According to DFT-r2SCAN, Ti2MoAl5 (No. 123) has an incompressibility of 131 GPa. At the PET-OMAD-S (machine-learned potential) level, BaPbMo2O8 (No. 82) shows a Voigt–Reuss–Hill shear modulus of 21.10 GPa, a Hill Young's modulus EH of 57.08 GPa, a maximum phonon frequency at Γ (simulation cell) of 865.3 cm-1, a mixing enthalpy with respect to I41/a BaMoO4 and I41/a PbMoO4 of 5.534 meV atom⁻¹, a VRH Poisson's ratio of 0.353 and a polycrystalline P-wave velocity of 3.963 km/s. At the r2SCAN+SOC level, RuMo3N4 (No. 187) (using the TaMo3N4 cell parameters) shows a density of states within about 0.2 eV of the Fermi energy of 0.527 states/eV per atom. At the PBEsol on HSE06 bands+SOC level, Sc2AlN3 (No. 139) shows a basal-plane μp at 300 K of 298.9 cm²/(V s), a μh along c at 300 K of 174.2 cm²/(V s), a μp (∥ stress, 300 K) of 174.2 cm²/(V s) and an average hole mobility perpendicular to the stress at 300 K of 298.9 cm²/(V s). According to r2SCAN+D3(BJ), rock-salt SrSe has an average volume per atom of 30.4 A^3/atom. Experimentally, it has a volume of 30.23 Å³/atom (diffraction). According to DFT-r2SCAN, ZrTe (No. 187) ([0001] axis strained uniaxially by -1.2%) has an avg. transverse strain εT of 0.486 %. According to DFT-PBE, B2 BePd has an elastic constant C44 of 79.41 GPa, a Drude plasma energy ħω_p averaged over directions of 7.068 eV, an orientation-averaged ρλ product of 7.784 10⁻¹⁶ Ω m², a VRH Poisson's ratio of 0.336, a polycrystalline P-wave velocity of 5.563 km/s and a polycrystalline transverse sound velocity of 2.767 km/s. According to DFT-PBEsol, K2NiF6 (No. 225) has a lowest optical-branch frequency at the BZ center (negative for an imaginary mode) of 72.96 cm-1. According to DFT-r2SCAN, ZnTe (F-43m) (+3% biaxial strain in the (001) plane) has a strain energy of 10.23 meV atom⁻¹ and a mean biaxial stress (tension positive) of 1.878 GPa. According to DFT-PBEsol, LaTl (Pm-3m) (on the lattice of CaTl) has a mean NN distance of 3.311 Å and an average distance from the La site to its 8 nearest neighbors of 3.311 Å. At the DFT (LDA) level, TaMo3 (No. 225) shows a calculated energy band gap of 0.00 eV. According to DFT-PBEsol, TiAgIr2 (No. 123) has an orientation-averaged ρλ product of 10.04 10⁻¹⁶ Ω m², a product of resistivity and electron mean free path in the ab plane of 8.973 10⁻¹⁶ Ω m², a (ρλ)_c of 13.18 10⁻¹⁶ Ω m², a VRH Poisson's ratio of 0.296, a polycrystalline P-wave velocity of 5.183 km/s and a polycrystalline transverse sound velocity of 2.788 km/s.